DFT results

formula & space group & case & measured & method & remark & result \\
\hline
GeS$_{2}$ & P-3c1 & - & GeS2 (I-42d): volume = 22.88 Å³/atom (diffraction) & vdW-DF-cx & - & volume per atom 20.7 Å³ per atom \\
TlAsS$_{3}$ & Immm & - & - & r2SCAN+rVV10 & - & volume per atom 25.3 Å³ per atom \\
Si$_{2}$Te & Cmcm & - & - & r2SCAN+D4 & - & interlayer sliding barrier 4.89 meV/Å²; interlayer slip barrier (harder-to-shear interface if there are two) 4.89 meV/Å² \\
Ga$_{3}$Ni$_{4}$Sb & R3 & - & - & r2SCAN+rVV10 & - & bulk modulus 143 GPa \\
AgY$_{2}$KO$_{4}$(0001) surface & P-3m1 & against: InP & - & r2SCAN & about 3.5 eV more on a face of like energy & ionization energy (IE) calculated with a semilocal XC functional 1.04 eV; χ (semilocal DFT) -2.30 eV \\
ScLuC & F-43m & - & - & r2SCAN & - & bulk modulus 84 GPa \\
Ga$_{2}$LiSbSe$_{2}$ & P6$_{3}$mc & temperature: 300, carriers: electrons, doping: 19 & - & r2SCAN & - & electron mobility μ$_{e}$ at room temperature along the second-highest-mobility axis (AMSET) 332 cm² V⁻¹ s⁻¹; ratio of POP to total scattering rate for electrons in the pristine crystal at room temperature 91 %; polar optical phonon scattering rate of electrons in the pure crystal at room temperature 26.6 per ps; electron mobility at n = 10¹⁹ cm⁻³ and 300 K (AMSET) 194 cm² V⁻¹ s⁻¹; electrical conductivity at an electron concentration of 10¹⁹ cm⁻³ and 300 K (AMSET) 311 S/cm; AMSET-calculated best-axis power factor (PF) at room temperature, maximized over electron concentration 15.2 μW/(cm K²) \\
SrIr2BeB & Fdd2 & - & - & r2SCAN & - & volume per atom 16.1 Å³ per atom \\